OFR2 run on tetragonal AlW₃ (P4/mmm, No. 123) finished: electronic density of states near the Fermi level (within about 0.2 eV) = 0.789 states/eV per atom, ⟨vF⟩ = 4.731 10⁵ m/s
r²SCAN+rVV10 run on cubic ScTiCo₄ (F4̄3m, No. 216) finished: enthalpy of formation = -0.14 eV/atom
SevenNet-l3i5 (machine-learned potential) run on trigonal In₂GaAl₃Sb₆ (P31m, No. 157) finished: lowest zone-centre optic mode frequency (negative when imaginary) = 41.02 1/cm
DFT (r2SCAN) run on orthorhombic ordered BeTe₀.₇₅Se₀.₂₅ (Amm2, No. 38) finished: static relative permittivity = 7.9
DFT-PBEsol run on trigonal EuMn₂Bi₂ (P3̄m1, No. 164) (remark: not the ground state; without LO-TO splitting) finished: ω_max(Γ) = 175 1/cm
PET-OMat-S (machine-learned potential) run on cubic SrCaSc₄O₈ (F4̄3m, No. 216), +0.75% biaxial strain in the (110) plane (remark: without LO-TO splitting) finished: ω_max(Γ) = 614 1/cm
hybrid DFT (HSE06) run on WC-type MoN (P6̄m2, No. 187) finished: enthalpy of formation = -0.25 eV/atom; vs measured: MoN (phase not stated): formation enthalpy = -17 kcal/mol
DFT-PBEsol run on tetragonal KLi₂CuO₂ (I4/mmm, No. 139) finished: theoretical lowest direct bandgap = 2.823 eV
PET-OMAD-S (machine-learned potential) run on trigonal PbGe₁₂Si₃ (P3m1, No. 156) finished: incompressibility = 63 GPa
DFT (LDA) run on trigonal CdZnSSe (P3m1, No. 156) finished: theoretical lowest direct bandgap = 0.998 eV; vs measured: Cd0.5Zn0.5S0.5Se0.5 (wurtzite, P63mc): band gap = 2.45 eV (film, 300 K, optical transmission)
SevenNet-0 (machine-learned potential) run on monoclinic AgAl₂O₃Cl (Cm, No. 8) finished: enthalpy of formation = -2.13 eV/atom
DFT-PBEsol run on W2RuCuAl8 (P312) (remark: doubtful) finished: ρph(300 K) in the ab plane = 171.0 micro-ohm cm, ρph(300 K) along c = 274.9 micro-ohm cm, dimensionless electron–phonon coupling λel-ph = 1.320, electron MFP at 300 K = 1.051 nm
hybrid DFT (HSE06) run on monoclinic CuGaBr₄ (C2, No. 5) finished: theoretical bandgap energy = 3.50 eV
hybrid DFT (HSE06) run on rhombohedral KLa₂FeO₆ (R3̄, No. 148) finished: lowest zone-centre optic mode frequency (negative when imaginary) = 128.3 1/cm
HSE12+SOC run on hexagonal ordered Ti₀.₇₅Zr₀.₂₅C (P6̄m2, No. 187), on the lattice of Hf3ZrC4 finished: theoretical bandgap energy = 0.00 eV
hybrid DFT (HSE06) run on tetragonal Y₃Ru₂Au (P4/mmm, No. 123), +3% uniaxial strain along [100] finished: volume per atom = 20.8 Å3/atom
PET-OMAD-S+D3(BJ) (machine-learned potential) run on triclinic ICl₃ (P1̄, No. 2), at 2 GPa finished: lowest zone-centre optic mode frequency (negative when imaginary) = 63.70 1/cm
GFN1-xTB (tight binding) run on monoclinic In₄AlGaN₆ (Pm, No. 6), +2% uniaxial strain along [100] finished: lowest zone-centre optic mode frequency (negative when imaginary) = 61.85 1/cm
GFN1-xTB (tight binding) run on orthorhombic GaAl₃As₃Bi (Pmm2, No. 25) finished: lowest zone-centre optic mode frequency (negative when imaginary) = -33.88 1/cm
PET-OMAD-S (machine-learned potential) run on monoclinic In₂GaAlSb₄ (Cm, No. 8) finished: volume per atom = 31.7 Å3/atom
DFT (r2SCAN) run on low-pressure Mg₃BN₃, +1.5% biaxial strain in the (0001) plane finished: volume per atom = 12.7 Å3/atom; vs measured: unstrained Mg3BN3 (P63/mmc): volume = 12.46 Å³/atom (diffraction)
SevenNet-l3i5 (machine-learned potential) run on cubic LiScPtSi (F4̄3m, No. 216), +2% biaxial strain in the (001) plane finished: volume per atom = 15.2 Å3/atom
HISS run on HfTa2Nb3N6 (P-6m2) finished: theoretical bandgap energy = 0.00 eV
RPA@r²SCAN run on tetragonal B₄CO₄ (I4̄, No. 82) finished: enthalpy of formation = -1.90 eV/atom